- NaV2O4 in C2/c: BEEF-vdW a-axis lattice constant 11.853 angstrom, b-axis lattice constant 5.811 angstrom, c-axis lattice parameter 5.078 angstrom, lattice angle β 105.17 °
- NaCl-type SYb: r2SCAN-L a-axis lattice constant 5.565 angstrom; vs observed: a = 5.692 Å
- half-Heusler IrMnSn: LAK a-axis lattice constant 6.241 angstrom; vs observed: a = 6.182 Å (diffraction)
- Zn2Mo3O8 in P63mc: DFT (PBEsol) a-axis lattice constant 5.744 angstrom, c-axis lattice parameter 9.915 angstrom; vs observed: a = 5.776 Å (synchrotron powder diffraction)
- Bi₂O₆W in Pca2₁: r2SCAN+D4 a-axis lattice constant 5.447 angstrom, b-axis lattice constant 16.458 angstrom, c-axis lattice parameter 5.454 angstrom; vs observed: a = 5.434, b = 16.426, c = 5.456 Å (powder XRD, on the paper's own axes)
- dhcp La in P63/mmc: HSEsol a-axis lattice constant 3.741 angstrom, c-axis lattice parameter 12.051 angstrom; vs observed: a = 3.77, c = 12.159 Å (hexagonal)
- ZrI3 in Pmmn: HSE06 hybrid DFT a-axis lattice constant 6.706 angstrom, b-axis lattice constant 13.702 angstrom, c-axis lattice parameter 7.987 angstrom; vs observed: a = 6.679, b = 12.594, c = 7.292 Å (293 K, diffraction, on the paper's own axes)
- BaCuFTe in P4/nmm: BEEF-vdW a-axis lattice constant 4.489 angstrom, c-axis lattice parameter 9.587 angstrom; vs observed: a = 4.43, c = 9.371 Å (cell quoted from ICSD entry 245624)
- O₅Sb₂ in C2/c: DFT (PBE) a-axis lattice constant 12.879 angstrom, b-axis lattice constant 4.902 angstrom, c-axis lattice parameter 5.521 angstrom, lattice angle β 103.54 °; vs observed: a = 12.65, b = 4.78, c = 5.42 Å (powder, X-ray diffraction, on the paper's own axes)
- malayaite (CaO₅SiSn): BEEF-vdW a-axis lattice constant 6.806 angstrom, b-axis lattice constant 9.004 angstrom, c-axis lattice parameter 7.265 angstrom, lattice angle β 113.65 °; vs observed: a = 6.668 Å (X-ray diffraction, on the paper's own axes)
- Fe₂Ge₃ in P-4c2: HSEsol a-axis lattice constant 5.607 angstrom, c-axis lattice parameter 8.994 angstrom; vs observed: a = 5.599, c = 8.953 Å (single crystal, 298 K, single-crystal X-ray diffraction)
- B₄Be₄Na₂O₁₁ in P1: optB88-vdW a-axis lattice constant 8.891 angstrom, b-axis lattice constant 12.737 angstrom, c-axis lattice parameter 15.314 angstrom, unit-cell parameter α 89.98 °, lattice angle β 89.99 °, unit-cell parameter γ 69.48 °
- AlB2-type B₂Mn: DFT-LDA a-axis lattice constant 2.959 angstrom, c-axis lattice parameter 2.839 angstrom; vs observed: a = 3.009, c = 3.037 Å (hexagonal)
- rhombohedral B₄C in R-3m: HSE06+D3 a-axis lattice constant 5.585 angstrom, c-axis lattice parameter 11.970 angstrom; vs observed: a = 5.6, c = 12.12 Å
- CY₂ electride in R-3m: r2SCAN+rVV10 a-axis lattice constant 3.609 angstrom, c-axis lattice parameter 18.311 angstrom; vs observed: a = 3.617, c = 17.96 Å (anti-CdCl2 type)
- Cs2ZnGe3Se8 in P212121: vdW-DF2 a-axis lattice constant 7.882 angstrom, b-axis lattice constant 13.101 angstrom, c-axis lattice parameter 18.448 angstrom; vs observed: a = 7.576, b = 12.619, c = 17.654 Å (293 K, diffraction, on the paper's own axes)
- KV4O10 in Cmcm: revPBE+D3 a-axis lattice constant 3.669 angstrom, b-axis lattice constant 11.447 angstrom, c-axis lattice parameter 19.119 angstrom; vs observed: a = 3.678, b = 11.612, c = 18.633 Å (diffraction, on the paper's own axes)
- Cu₂Se₄SnZn in I-42m: r2SCAN+rVV10 a-axis lattice constant 5.662 angstrom, c-axis lattice parameter 11.362 angstrom; vs observed: a = 5.688, c = 11.401 Å (powder XRD)
- Fe3C-type Pd₃Si: OFR2 a-axis lattice constant 5.780 angstrom, b-axis lattice constant 7.520 angstrom, c-axis lattice parameter 5.265 angstrom; vs observed: a = 5.735, b = 7.555, c = 5.26 Å (diffraction, on the paper's own axes)
- cubic Laves phase HoRh₂: r2SCAN+D4 a-axis lattice constant 7.438 angstrom; vs observed: a = 7.425 Å (diffraction)
- vacancy-ordered double perovskite Br₆Rb₂Te in Fm-3m: r2SCAN+D4 a-axis lattice constant 10.786 angstrom; vs observed: a = 10.713 Å (X-ray diffraction)
- rock-salt SSm, 4f electrons in the valence: revPBE a-axis lattice constant 5.880 angstrom; vs observed: a = 5.97 Å (rocksalt, semiconducting phase)
- BeI₂ in I4₁/acd: B3LYP (remark: it relaxed far from the starting structure) a-axis lattice constant 13.671 angstrom, c-axis lattice parameter 21.520 angstrom; vs observed: a = 12.19, c = 21.325 Å (diffraction)
- Cs in Im-3m: r2SCAN+rVV10 a-axis lattice constant 6.164 angstrom; vs observed: a = 6.141 Å (bcc)
- monazite-type O₄PSm: HSE06 hybrid DFT a-axis lattice constant 6.352 angstrom, b-axis lattice constant 6.908 angstrom, c-axis lattice parameter 8.045 angstrom, lattice angle β 125.84 °; vs observed: b = 6.89 Å (powder X-ray diffraction, on the paper's own axes)
- Pb3Bi(PO4)3 in Cc: BEEF-vdW a-axis lattice constant 10.626 angstrom, b-axis lattice constant 15.005 angstrom, c-axis lattice parameter 9.186 angstrom, lattice angle β 125.25 °
- 1T-PtS2 in P-3m1: PBE0 (remark: it relaxed far from the starting structure) a-axis lattice constant 3.525 angstrom, c-axis lattice parameter 6.496 angstrom; vs observed: a = 3.537 Å (CdI2 type)
- PbTaSe2 in P-6m2: optB86b-vdW a-axis lattice constant 3.452 angstrom, c-axis lattice parameter 9.421 angstrom; vs observed: a = 3.45, c = 9.35 Å (alpha phase, hexagonal, X-ray diffraction)
- Ag₂Mo₂O₇ in P-1: PBE0 (remark: it relaxed far from the starting structure) a-axis lattice constant 6.036 angstrom, b-axis lattice constant 9.428 angstrom, c-axis lattice parameter 7.702 angstrom, unit-cell parameter α 115.07 °, lattice angle β 91.81 °, unit-cell parameter γ 122.71 °; vs observed: a = 6.097, b = 7.507, c = 7.678 Å (295 K, powder XRD, on the paper's own axes)
- Ag₂I₄MoO₁₄ in C2/c: vdW-DF-cx a-axis lattice constant 12.315 angstrom, b-axis lattice constant 5.630 angstrom, c-axis lattice parameter 17.315 angstrom, lattice angle β 99.13 °
- Ba4Au3Ge20 in Pm-3n: optB88-vdW a-axis lattice constant 10.923 angstrom; vs observed: a = 10.799 Å (diffraction)
- XA-type CoFe₂Si: HSEsol a-axis lattice constant 5.562 angstrom; vs observed: a = 5.64 Å (polycrystal, 295 K, powder X-ray diffraction)